Calculated properties

With MVS, we obtain for C10H6Br2AgI4N2 in P-1 (remark: doubtful: the average over energy may be far from the value at the Fermi level itself, and can even change the other way) an electronic density of states near the Fermi level (within about 0.4 eV) of 0.113 states/eV per atom.

Calculations on POF in P21 (under uniaxial strain of +2.4% in the [001] direction) with HSE06+D3 yield a lattice parameter a of 4.749 angstrom, a unit-cell parameter b of 4.411 angstrom, a unit cell dimension c of 5.126 angstrom, a density of 2.145 g/cm3, an average nearest-neighbour interatomic distance of 1.593 angstrom and a minimum first-shell distance around O of 1.605 angstrom.

With rev-vdW-DF2, we obtain for PAt3 in R-3 an elastic stiffness constant C13 of 5.78 GPa, an elastic stiffness constant C33 of 20.86 GPa, an elastic stiffness constant C44 of 8.40 GPa and a Poisson's ratio from the Hill-averaged bulk and shear moduli of 0.201.

Calculations on AlB3As4 in R3m (+1% uniaxial strain along [1-100]) with HSE12 yield a theoretical lowest direct bandgap of 1.858 eV.

With HSEsol, we obtain for Mn3MoO6 in R-3 a strong-absorption onset (α = 10 μm⁻¹) of 1.406 eV, a refractive index at 193 nm of 1.915 and a k at 193 nm of 0.809.

Calculations on Fe8Cd in I4/mmm with DFT (PBEsol) yield an electronic density of states near the Fermi level (within about 0.2 eV) of 0.889 states/eV per atom, a degree of spin polarisation around E_F of -2.16 % and a highest spin moment of any atom of 2.387 μB.

With PET-OMAD-S (machine-learned potential), we obtain for Ca3Au2AgIn3 in P-62m (remark: without LO-TO splitting) a highest phonon wavenumber at q = 0 (without LO–TO splitting) of 184 cm^-1.

Calculations on NbPt3Se6Te2 in P3m1 with rev-vdW-DF2 yield an E_form of -0.44 eV/atom.

With r2SCAN meta-GGA, we obtain for NaCl-type cadmium selenide (+5.4% [110]/[001] shear strain) an average nearest-neighbour interatomic distance of 2.846 angstrom, a minimum first-shell distance around Cd of 2.846 angstrom and a maximum distance from Cd to its first-shell neighbors of 2.846 angstrom.

With DFT-LDA, we obtain for InAl5NAs5 in Pmm2 a theoretical lowest direct bandgap of 0.571 eV.

With vdW-DF-cx, we obtain for ordered Mg0.5Cd0.25Zn0.25Se in Cm an average volume per atom of 26.7 Å³/atom.

With PET-MAD-S 1.6+D3(BJ) (machine-learned potential), we obtain for InGa4P4Sb in Imm2 (-2% biaxial strain in the (001) plane) a strain energy of 6.216 meV atom⁻¹ and a mean biaxial stress (tension positive) of -2.310 GPa.

With PET-OMat-S (machine-learned potential), we obtain for ZrAu7 in Fm-3m a polycrystalline longitudinal sound velocity of 3.280 km/s, a transverse wave speed c_T in a polycrystalline solid of 1.169 km/s and a Debye temperature from elastic wave velocities of 149.9 K.

With r2SCAN meta-GGA, we obtain for As2S2Se in Immm an average volume per atom of 21.8 Å³/atom.

With rVV10, we obtain for C4Cl3CoO4Ge in R3 an electron band mass of 2.38 m_e.

Calculations on FeIrMnGa in F-43m with r2SCAN meta-GGA yield an electronic density of states near the Fermi level (within about 0.2 eV) of 0.784 states/eV per atom, an average band velocity magnitude at E_F of 3.543 10⁵ m/s, a degree of spin polarisation around E_F of -53.04 % and a highest spin moment of any atom of 3.670 μB.

With PBEsol+D3(BJ), we obtain for AgSn in R-3m (remark: doubtful: it includes the strain energy of another functional's geometry) an E_form of 0.01 eV/atom.

With r2SCAN meta-GGA, we obtain for CsHfCl3 in P63/mmc a theoretical electronic band gap of 0.00 eV.

Calculations on epsilon-indium sulfide with DFT-LDA yield a theoretical electronic band gap of 0.26 eV. In experiments on In2S3 (beta, tetragonal, I41/amd), the band gap is 2.0 eV (single crystal, optical absorption).

With PET-OMAD-S (machine-learned potential), we obtain for La3Rh4Ge4 in Immm (under biaxial strain of -1.5% in the (001) plane) an average volume per atom of 19.6 Å³/atom.

With DFT (PBEsol), we obtain for LaZnGe in P63/mmc a lattice parameter a of 4.231 angstrom, a unit cell dimension c of 8.646 angstrom, a density of 6.862 g/cm3 and an average nearest-neighbour interatomic distance of 2.716 angstrom.

With DFT (PBEsol), we obtain for Li3TaS3Te in R3m (remark: without LO-TO splitting) a highest phonon wavenumber at q = 0 (without LO–TO splitting) of 452 cm^-1.

Calculations on MgCd3Po4 in P-43m with LAK (remark: doubtful: the gap is so narrow that the bands may be inverted) yield an orientationally averaged effective hole mass (harmonic average) of 0.050 m_e.

With SevenNet-0 (machine-learned potential), we obtain for La2ScFeO6 in P-6m2 an elastic stiffness constant C11 of 145.5 GPa, an elastic stiffness constant C12 of 99.66 GPa, an elastic stiffness constant C13 of 63.81 GPa, an elastic stiffness constant C33 of 284.0 GPa and an elastic stiffness constant C44 of -31.44 GPa.

Calculations on SnCd3Se4 in I4/mmm (using the SnGe3Se4 cell parameters) with DFT (PBEsol) yield an electronic density of states near the Fermi level (within about 0.2 eV) of 0.184 states/eV per atom.

Calculations on BaSnCuSe3 in P21/m with r2SCAN meta-GGA yield an electronic density of states near the Fermi level (within about 0.4 eV) of 0.439 states/eV per atom.

Calculations on ordered Ga0.6Al0.4As in I-4m2 (under uniaxial strain of +3% in the [100] direction) with DFT (PBEsol) yield an average volume per atom of 23.1 Å³/atom.

Calculations on PbCd4S3Te2 in I4/mmm with WC yield an electronic density of states near the Fermi level (within about 0.2 eV) of 0.196 states/eV per atom.

Calculations on PtZr3S6Se2 in R-3m (under uniaxial strain of +0.8% in the [0001] direction) with GFN1-xTB (tight binding) yield an average volume per atom of 22.7 Å³/atom.

With MACE-MPA-0 (machine-learned potential), we obtain for Y3Sb2Te in P-3m1 an average volume per atom of 29.9 Å³/atom.

With r2SCAN meta-GGA, we obtain for TaWMo2C4 in P3m1 (+2% biaxial strain in the (0001) plane, other dimensions held) an electronic density of states near the Fermi level (within about 0.2 eV) of 0.335 states/eV per atom, a strain energy of 21.42 meV atom⁻¹ and a mean biaxial stress (tension positive) of 15.35 GPa.

With DFT (PBEsol), we obtain for LuAu3As2 in C2/m (at 2.5 GPa) an average volume per atom of 19.1 Å³/atom.